Calculated properties

## cubic SnSc₂Se₄ [Fd-3m, no. 227]
HSE06 hybrid DFT results
theoretical minimum direct band gap: 1.35 eV
theoretical fundamental gap including spin–orbit effects: 1.13 eV

## CaPd2Au3 [P6/mmm], (11-20) surface
RPBE results
DFT-RPBE CO adsorption energy: -0.79 eV

## baddeleyite-type tantalum oxynitride, start: HSE06
G0W0@HSE06 results
minimum direct energy gap E_g from HSE06-based G₀W₀: 3.56 eV
minimum direct gap minus fundamental gap (G0W0 on HSE06): 0.21 eV
experimental value: smallest direct gap = 2.67 eV (powder, optical)

## trigonal Bi₂Au₆Ca [P3m1, no. 156]
r2SCAN meta-GGA results
formation energy per atom: -0.3 eV atom⁻¹

## triclinic Cu₅Pd₄Ge [P-1, no. 2]
r2SCAN meta-GGA results
formation energy per atom: -0.2 eV atom⁻¹

## cubic ReSc₃O(110) surface [Pm-3m, no. 221]
r2SCAN meta-GGA results
electron work function: 3.2 eV

## monoclinic Mg₆BaSi₂(100) surface [C2/m, no. 12]
r2SCAN meta-GGA results
surface energy γ: 0.7 J/m²

## triclinic Al₁₆YBa₇O₃₂ [P1, no. 1]
r²SCAN0 results
theoretical bandgap: 1.9 eV

## orthorhombic Cu₄TeSe₅(111) surface [Pmmn, no. 59]
r2SCAN meta-GGA results
surface energy γ: 0.3 J/m²

## lithium niobite (LiNbO₂), Brᵢ
the study of a defect in HSE06 (with r²SCAN's lattice and size correction) results
donor level below the CBM (HSE06): 1.02 eV
HSE06 acceptor ionisation energy of the defect, measured from the top of the valence band: 1.63 eV
distance of the deepest charge transition level from the closer band edge, calculated with HSE06: 1.02 eV

## rhombohedral Ba₆YCrB₆O₁₈ [R-3, no. 148]
HSE06 hybrid DFT results
average volume per atom: 14 Å3/atom

## BiGaTeO6 [P312]
r2SCAN meta-GGA results
remark: without LO-TO splitting
top zone-centre optical mode: 712 cm⁻¹